Simulation summary

Ca2Zr2SO5 [Pmn21] / PBEsol (remark: doubtful: it includes the strain energy of another functional's geometry) / formation energy: -3.09 eV/atom
HfSiO<sub>4</sub> [Cmmm] / PET-OMat-S+D3(BJ) (machine-learned potential) / volume: 10.2 Å³/atom; vs expt.: HfSiO4 (I41/amd): volume = 10.73 Å³/atom (diffraction)